Q: What does DD-RSH-CAM give for Ba2CN2BrCl (space group Cm)?
A: The calculated band gap is 6.59 eV.

Q: What does GGA-PBEsol give for PtPd (space group P63/mmc) (on the lattice of PtAu)?
A: The calculated band gap is 0.00 eV.

Q: What does HSE give for HfZr3W4N4 (space group I4mm)?
A: The calculated band gap is 0.00 eV.

Q: What does HSE give for CdZnSeTe (space group R3m) (on the lattice of HgZnSeTe)?
A: The calculated band gap is 0.85 eV.

Q: What does HISS give for β-Y2Si2O7?
A: The calculated band gap is 7.49 eV.

Task: estimate the B3PW91 result for half-Heusler LiCdSb.
Answer: calculated band gap 1.36 eV

Task: estimate the HSE result for MgIn2O4 (space group R3m).
Answer: calculated band gap 2.90 eV

Q: What does HISS give for Rb2TiCl2Br4 (space group C2/m)?
A: The calculated band gap is 3.27 eV.

Task: estimate the GFN1-xTB (tight binding) result for B4N3As (space group P3m1) (+2.4% biaxial strain in the (0001) plane).
Answer: calculated band gap 0.88 eV

Experiment gives YCuO2 (phase not stated) an optical gap of 3.5 eV.
Task: estimate the DFT-LDA result for delafossite YCuO2 (space group R-3m).
Answer: calculated band gap 2.67 eV

Q: What does TPSS give for FrKCl2 (space group R-3m)?
A: The calculated band gap is 5.00 eV.

Task: estimate the r²SCAN result for V2Tl (space group I4/mmm) (on the lattice of Nb2Tl).
Answer: calculated band gap 0.00 eV

Q: What does HSE12s give for TaNbWC2 (space group P2/m)?
A: The calculated band gap is 0.00 eV.

Task: estimate the HSE result for ZnAlBO4 (space group I-4) (-0.8% biaxial strain in the (001) plane).
Answer: calculated band gap 6.10 eV

Task: estimate the DD-RSH-CAM+SOC result for wolframite-type ScTaO4.
Answer: calculated band gap 7.11 eV

When unstrained NiSi (Pnma) is measured, the band gap is 0 eV (a metal, no gap).
Q: What does BEEF-vdW give for MnP-type NiSi (space group Pnma) (-1% uniaxial strain along [001])?
A: The calculated band gap is 0.00 eV.